Calculated properties

According to DFT-PBEsol, tetragonal ordered Sr0.5Ca0.5MnBi2 in P4mm (+1.2% [100] uniaxial strain) (remark: not the ground state) has a magnetization M of 1.0 μB/atom.
At the DFT-PBE level, rhombohedral CdLa2MoO6 in R-3 (-3% (0001) biaxial strain) shows a magnetization M of 0.2 μB/atom.
At the DFT (r2SCAN) level, TiMn2 in P63/mmc (remark: doubtful) shows a magnetization M of 0.7 μB/atom.
At the DFT (LDA) level, CrNiAs2Se6 in C2 (at 8 GPa) shows a magnetization M of 0.2 μB/atom.
According to DFT (LDA), cubic Co2PbV in Fm-3m has a magnetization M of 0.7 μB/atom.
According to DFT (r2SCAN), rhombohedral Ca3CoCrO6 in R-3c has a magnetization M of 0.1 μB/atom.
At the DFT (r2SCAN) level, triclinic F11KNiZr2 in P-1 shows a magnetization M of 0.1 μB/atom.
According to DFT-PBE, monoclinic Cr2FeKO8 in C2/m (+1% (001) biaxial strain) has a magnetization M of 0.4 μB/atom.
At the DFT (r2SCAN) level, monoclinic B2BaCr2O7 in C2 shows a magnetization M of 0.0 μB/atom.
At the WC level, FeSb in P63/mmc (spins ferromagnetic) shows a magnetization M of 0.6 μB/atom.
According to DFT-PBE, monoclinic Al24CrMn in C2/m has a magnetization M of 0.0 μB/atom.
At the DFT-PBE level, monoclinic MnN2Sn in C2/m (+1.6% (010) biaxial strain) shows a magnetization M of 0.0 μB/atom.
According to MS2, cubic MoRb4S4 in P-43m has a magnetization M of 0.2 μB/atom.
According to hybrid DFT (HSE06), rokühnite (Cl2FeH4O2) (+0.5% (010) biaxial strain) has a magnetization M of 0.4 μB/atom. In experiments on unstrained Cl2FeH4O2 (C2/m), the saturation moment per atom is 0.4722 μB (in a saturating field, 4 K, static-field magnetization).
According to DFT-PBE, tetragonal BaO6Ti3 in P4/mmm has a magnetization M of 0.2 μB/atom.
According to DFT-PBEsol, rhombohedral Cu2O6SiZr in R3 (remark: doubtful) has a magnetization M of 0.2 μB/atom.
At the DFT-PBE level, orthorhombic CoFeNiPt in Pmmm (+2% (001) biaxial strain) shows a magnetization M of 1.4 μB/atom. In the lab, unstrained CoFeNiPt (alloy, Fm-3m) shows a saturation moment per atom of 1.452 μB (50 K, isothermal magnetization).
According to DFT-PBEsol, tetragonal FeMgO2 in P4/mmm has a magnetization M of 0.7 μB/atom.
According to PBE+U, rhombohedral Al3Co2LiO8 in R3m has a magnetization M of 0.1 μB/atom.
According to PBE+U, tetragonal Mn5Ni4O16Zn3 in P-4m2 has a magnetization M of 0.9 μB/atom.
At the DFT (r2SCAN) level, hexagonal S4VZr in P-6m2 (using the ZrMoS4 cell parameters) (remark: doubtful) shows a magnetization M of 0.2 μB/atom.
According to PBE+U, hexagonal Cs3K3MnO4 in P63mc has a magnetization M of 0.5 μB/atom.
According to DFT (LDA), trigonal S6Sn2V in P-3m1 has a magnetization M of 0.1 μB/atom.
According to DFT-PBE, trigonal CoCu in P3m1 (+0.75% (0001) biaxial strain) has a magnetization M of 0.8 μB/atom.